Simulation summary

Compound	Space group	System	Method	Remark	Result	lab value
tetragonal NdScGe	I4/mmm	-	r2SCAN meta-GGA	-	bulk modulus B 71 GPa	-
tetragonal CaEu4O5	I4/m	-	r2SCAN meta-GGA	-	formation energy per atom -3.04 eV/atom	-
monoclinic La24Al7MoO48	Cm	-	HSE06 hybrid DFT	-	calculated energy band gap 1.78 eV	-
tetragonal CuInSiTe4	I-4	-	HSE06 hybrid DFT	-	magnetization M 0.00 μB/atom	-
Mn3FeSi4	R3	-	r2SCAN, for its lowest face	-	E_surf 1.78 J m-2; work function 4.90 eV	-
Ta5Sb4	I4/m	-	r2SCAN+rVV10	-	shear elastic modulus 64 GPa; elastic modulus 162 GPa	-
trigonal Sc6Mg2O	P-3m1	-	the RPA on formation and cohesion (on r2SCAN's orbitals)	-	compound formation energy from RPA total energies -0.66 eV/atom; RPA atomization energy per atom 3.86 eV/atom	-
trigonal Mg3Au2Sn	P-3m1	neutral point defect V_{Mg}	r2SCAN meta-GGA	-	net magnetic moment of the vacancy supercell relative to the pristine supercell 0.00 μ_B	-
orthorhombic Ti2ZnN(001)	Cmcm	-	r2SCAN+rVV10	-	E_vac − EF 3.94 eV	-
cubic Rh31Cu	Pm-3m	without spin polarization	r2SCAN meta-GGA	-	mass per unit volume 12.35 g/cm³; E_coh 5.36 eV/atom; N(EF) 1.107 per eV per atom	-
orthorhombic SrV2O5(021)	Pmmn	-	r2SCAN meta-GGA	-	surface formation energy 0.85 J m-2	-
triclinic K2ZnSb(SH)S3	P-1	-	HSE06 hybrid DFT	-	calculated minimum direct band gap 3.79 eV; calculated Eg^SOC 3.66 eV	-
ReGe2	C2/m	(40-1) surface	r2SCAN meta-GGA	-	E_vac − EF 4.72 eV	-
hexagonal Zn2Mo3O8	P63mc	-	r2SCAN+U+rVV10	-	mean atomic volume 10.9 Å³ per atom	volume 10.94 Å³/atom (diffraction)
orthorhombic AgCdInS3	C2221	-	HSE06+D3	-	magnetization M 0.00 μB/atom	-
tetragonal ZrIr2Si2	I4/mmm	-	r2SCAN meta-GGA	-	calculated energy band gap 0.00 eV	-
Ag2Ga2Te3Se	C2	-	an optimally tuned hybrid (PBE-based)	-	optimally tuned short-range exact-exchange fraction 30.1 %; spread of the WF selected for tuning 3.20 Å²	-
CaCu6Si2	P4/mmm	-	r2SCAN meta-GGA	-	formation energy per atom -0.21 eV/atom	-
trigonal Sn2Sb2Te4Se	P-3m1	-	HSE06+D3	-	calculated energy band gap 0.14 eV	-
L21 YPd2Sn(100)	-	-	DFT (PBEsol)	-	surface formation energy 1.36 J m-2	-
orthorhombic ZrCoSi	Pnma	-	r2SCAN+rVV10	the magnetic order is undecided	largest site-resolved magnetic moment 0.81 μ_B; saturation magnetization 0.21 T; absolute spin polarisation at the Fermi level 14 %; ferromagnetic stabilization energy relative to the lowest competing magnetic order 2 meV per magnetic atom	-
Cd2GeAs4	Pnma	-	DD-r2SCANH with spin-orbit coupling	-	calculated energy band gap 0.66 eV	-
monoclinic vanadia	C2/m	point defect Mn_{V}	the study of a defect (r2SCAN+rVV10, along one configuration coordinate)	-	full width at half maximum of the defect emission at room temperature 0.55 eV; HR factor of the defect 7.0	-
monoclinic ordered AgInTe0.5Se1.5	C2	neutral point defect V_{Ag}	r2SCAN+rVV10	-	net magnetic moment of the vacancy supercell relative to the pristine supercell 0.00 μ_B	-
Hg4Te3Se	Pmn21	(230) surface	r2SCAN meta-GGA	-	r2SCAN molecular adsorption energy of CH4 -0.09 eV	-
Ruddlesden-Popper distrontium titanate	-	-	r2SCAN+U	-	formation energy per atom -3.37 eV/atom	formation enthalpy -2287.4 kJ/mol (298 K)
tetragonal LiRuSn4	I4/mcm	-	r2SCAN+rVV10	-	shear elastic modulus 55 GPa; elastic modulus 136 GPa	-
LiMgPt2Al2	P-3m1	(11-20) surface	r2SCAN meta-GGA	-	surface formation energy 1.39 J m-2	-
HfZn15Sn16Sb16P16	P1	-	r2SCAN+rVV10	-	largest site-resolved magnetic moment 0.40 μ_B; saturation magnetization 0.00 T; absolute spin polarisation at the Fermi level 0.00 %; ferromagnetic stabilization energy relative to the lowest competing magnetic order -7 meV per magnetic atom	-
trigonal CaZn2Sb2	P-3m1	-	r2SCAN+rVV10	-	shear elastic modulus 18 GPa; elastic modulus 49 GPa	-
Zr2AlN MAX phase(10-11)	-	-	DFT (PBEsol)	-	surface formation energy 1.88 J m-2	-
SrTm2O4	Pnma	-	HSE06 hybrid DFT	4f levels left out	calculated minimum direct band gap 5.38 eV; calculated Eg^SOC 5.36 eV	-